DFT results

At the r2SCAN level, the point defect Ir_{Ga} in wolframite-type GaO4Ta (12.5% Ir doping) shows a calculated max. energy gap near EF of 2.196 eV and a calculated energy gap between occupied and unoccupied states of 2.196 eV. Experiment gives undoped GaO4Ta (P2/c) a band gap of 4.61 eV (powder, diffuse reflectance). According to rVV10, Te substituting for Se (3-fold site) in As2SSe2 (C2/m) (1 in 12) has a calculated max. energy gap near EF of 0.518 eV and a calculated energy gap between occupied and unoccupied states of 0.518 eV. Experimentally, undoped As2SSe2 (amorphous) has an optical gap of 1.62 eV (298 K, glass; edge at 15% transmission, 0.178 cm thick (absorption about 8 cm-1), optical transmission). At the HSE06 level, MgAl2O4 spinel (Fd-3m) shows a calculated max. energy gap near EF of 7.183 eV and a calculated energy gap between occupied and unoccupied states of 7.183 eV. According to r2SCAN, the point defect Se_{Ge} in rutile GeO2 (6.25% Se doping) has a calculated max. energy gap near EF of 2.158 eV and a calculated energy gap between occupied and unoccupied states of 2.158 eV. When undoped GeO2 (rutile, P42/mnm) is measured, the band gap is 4.68 eV.